Simulation summary

| Compound | Symmetry | Method | Result | experiment |
|---|---|---|---|---|
| hexagonal aluminum iodate (Al(IO₃)₃) | P6₃, hexagonal | HSE06 | calculated least direct gap 5.04 eV; calculated band gap with spin-orbit coupling 4.85 eV; calculated least direct gap with spin-orbit coupling 4.95 eV | - |
| Gd2W4O15 | P-1 | HSE06 | calculated least direct gap 5.19 eV; calculated band gap with spin-orbit coupling 5.11 eV | - |
| triclinic MgSnP₂O₇ | P1̄, triclinic | r²SCAN | calculated least direct gap 3.88 eV; calculated band gap with spin-orbit coupling 3.79 eV | - |
| ilmenite-type zinc metastannate | R3̄, rhombohedral | HSE06 | calculated least direct gap 3.43 eV; calculated band gap with spin-orbit coupling 3.36 eV; calculated least direct gap with spin-orbit coupling 3.43 eV | band gap = 3.7 eV (powder, optical absorption) |
| orthorhombic Co₂OF₃ | Cmcm, orthorhombic | HSE06 | calculated least direct gap 2.49 eV | - |
| rhombohedral BaCaTe₂ | R3̄m, rhombohedral | HSE06 | calculated least direct gap 2.94 eV; calculated band gap with spin-orbit coupling 1.88 eV; calculated least direct gap with spin-orbit coupling 2.73 eV | - |
| monoclinic C₄H₁₄Al₂N₂O₁₀P₂ | P2₁/c, monoclinic | HSE06 | calculated least direct gap 7.16 eV; calculated band gap with spin-orbit coupling 7.16 eV | - |
| triclinic C₁₀H₁₀N₂NaO₄ReS₂ | P1̄, triclinic | r2SCAN+rVV10 | calculated least direct gap 2.82 eV; calculated band gap with spin-orbit coupling 2.69 eV | - |
| BaAgCd2F8 | P-1 | r²SCAN | calculated least direct gap 1.37 eV | - |
| triclinic Si₂C₃H₆Cl₄ | P1̄, triclinic | HSE06 | calculated least direct gap 6.64 eV; calculated band gap with spin-orbit coupling 6.58 eV | - |
| orthorhombic germanium diarsenide (GeAs₂) | Pbam, orthorhombic | HSE06 | calculated least direct gap 1.33 eV; calculated band gap with spin-orbit coupling 1.25 eV | band gap = 1.06 eV (orthorhombic GeAs2 type), band gap = 1.06 eV |
| orthorhombic C₄H₂N₂O₄ | P2₁2₁2₁, orthorhombic | HSE06 | calculated least direct gap 3.19 eV; calculated band gap with spin-orbit coupling 3.19 eV | - |